Computed values

We ran PBEsol on MgZn2Te3 [Imm2] ((001) biaxial strain, ε∥ = +3%, ε⊥ = 0) (remark: doubtful) and found that its static εr is 11.0.
We ran PBEsol on Sr2ZrTiO6 [P4mm] (lattice fixed to that of Ba2ZrTiO6) and found that its static εr is 83.0.
We ran PBE on MgCdS2 [P3m1] (+1% uniaxial strain along [1-100], other dimensions held) and found that its static εr is 8.2.
We ran PBE on SrCaNCl [R3m] ((0001) biaxial strain, ε∥ = +3.6%, ε⊥ = 0) and found that its static εr is 19.5.
We ran PBE on HCdOCl [P6_3mc] and found that its static εr is 8.3.
We ran PBEsol on cubic BaZrO3 [Pm-3m] (remark: doubtful) and found that its static εr is 58.3. In experiments on BaZrO3 (Pm-3m), the static permittivity is 43 (ceramic, at 1 MHz).
We ran PBEsol on AlGaPAs [Pmc2_1] (under 1 GPa pressure) (remark: doubtful) and found that its static εr is 12.2.
When NaI [Fm-3m] (+2.4% biaxial strain in the (001) plane) is calculated with PBE, the static εr is 10.1. Experimentally, unstrained NaI (Fm-3m) has a static permittivity of 7.3 (single crystal, 293 K, at 1 kHz).
When 3C-SiC [F-43m] is calculated with PW91, the static εr is 10.3. Measurements on it find a static permittivity of 9.72 (cubic, 298 K, infrared).
We ran PBEsol on ScTaO4 [Cmmm] (under biaxial strain of -2% in the (100) plane) and found that its static εr is 39.2.
When anatase-type SnO2 [I4_1/amd] (under biaxial strain of +2.4% in the (001) plane) is calculated with revPBE+D3(BJ), the static εr is 10.8. When unstrained SnO2 (cassiterite, P42/mnm) is measured, the static permittivity is 14 (natural mineral, dielectric-liquid separation method).
We ran PBE on zinc blende AlN (under biaxial strain of -1% in the (111) plane) and found that its static εr is 8.5. Measurements on AlN (F-43m) find a static permittivity of 8.07 (film, from the ellipsometric dielectric function).
We ran PBEsol on In2GaAlO6 [R3] and found that its static εr is 13.9.
When ThO2 [P4_2/mnm] is calculated with r²SCAN, the static εr is 17.5. Experimentally, ThO2 (phase not stated) has a static permittivity of 18.9 (ceramic, at 1 MHz).
We ran PBEsol on K2TiF6 [P-3m1] and found that its static εr is 9.9.
We ran PBE+D3(BJ) on InGaS2 [P-6m2] (under 2 GPa pressure) (remark: doubtful) and found that its static εr is 9.8.